First-principles data

SnSi3 in R3, neutral Si-on-Sn antisite (site 3 of 3), 24-atom cell, Si-rich | PET-OMAD-S (machine-learned potential) | formation enthalpy: 0.37 eV
C54-TiSi₂, (001) surface, 10.6 Å film | PW91 | density of states N(E) averaged over approximately EF ± 0.2 eV: 0.569 states/eV per atom
diamond cubic Si in Fd-3m, neutral Si vacancy, 54-atom cell | DFT (PBE) (remark: doubtful) | cell spin magnetic moment: 0.181 Bohr magnetons | maximum site-projected spin moment: 0.011 Bohr magnetons
SbPO₄ in No. 11 | PBE+D3(BJ) | lattice parameter a: 4.725 Å | b lattice parameter: 6.846 Å | lattice parameter c: 5.051 Å | ρ: 4.428 g/cm^3 | mean nearest-neighbour (NN) spacing: 1.629 Å | angle between the a and c axes of the conventional cell: 95.92 degrees [measured: a = 5.103, b = 6.772, c = 4.744 Å (monoclinic layered, 300 K, powder XRD, on the paper's own axes), density 4.45 g/cm³ (X-ray density)]